DFT results

compound	symmetry	system	method	result	measured
cubic caesium silver bismuth bromide (Cs$_2$AgBiBr$_6$)	No. 225	(001) plane strained biaxially by +1%	WC	calculated E$_g$^dir 2.197 eV	Cs2AgBiBr6 (Fm-3m): smallest direct gap 2.5 eV (film, optical absorption)
monoclinic AlBN$_2$	No. 6	under 5 GPa	HSE06	calculated E$_g$^dir 4.624 eV	-
RbBiS2	R3m	-	LDA	calculated E$_g$^dir 1.523 eV	-
cubic RhTiAs	No. 216	+2% strain applied along the [111] axis	HSE06	calculated E$_g$^dir 2.391 eV; total energy per atom referenced to zero strain 3.974 meV/atom; tension-positive uniaxial stress 4.185 GPa	-
tetragonal ZnMgO$_2$	No. 115	(001) plane strained biaxially by +2%	HSE06	calculated E$_g$^dir 3.465 eV	ZnMgO2 (alloy, P63mc): band gap 4.5 eV (film)
monoclinic TaLaCa$_2$O$_6$	No. 12	strained +1.12% in shear between [100] and [010]	AM05	calculated E$_g$^dir 3.615 eV	-
LiTlBr2	Cmcm	-	DD-r2SCANH	calculated E$_g$^dir 5.351 eV	-
rhombohedral ZnLaPO	No. 166	-1.5% strain applied along the [11$\bar{2}$0] axis	HSE03	calculated E$_g$^dir 1.815 eV; total energy per atom referenced to zero strain 1.971 meV/atom; tension-positive uniaxial stress -2.278 GPa	unstrained ZnLaPO (P4/nmm): band gap 1.5 eV (approximate)
copper cadmium titanium sulfide Cu₂CdTiS₄	I4̄2m	uniaxial strain ε = -1.5% along [100]	HSE06	calculated E$_g$^dir 1.819 eV	-
tetragonal Rb$_2$TeBr$_4$	No. 139	lattice fixed to that of Rb$_2$SeBr$_4$	HSE06	calculated E$_g$^dir 2.855 eV	-
rhombohedral KCsBrI	No. 160	+1% strain applied along the [0001] axis	DD-r2SCANH	calculated E$_g$^dir 6.524 eV	-
tetragonal Bi$_3$S$_3$O$_2$	No. 139	(001) plane strained biaxially by +1.6%	DSH	calculated E$_g$^dir 0.794 eV	-
monoclinic ScYGe$_2$O$_7$	No. 5	(001) plane strained biaxially by -0.8%	r²SCAN	calculated E$_g$^dir 4.864 eV	-
tetragonal PtCa$_2$Se	No. 123	-	PBEsol+SOC	calculated E$_g$^dir 0.647 eV	-
cubic AlSrNaH$_6$	No. 216	-	rSCAN	calculated E$_g$^dir 3.134 eV	-
orthorhombic TlK$_2$PO$_4$	No. 44	-	r2SCAN+D3(BJ)-ATM	calculated E$_g$^dir 4.276 eV	-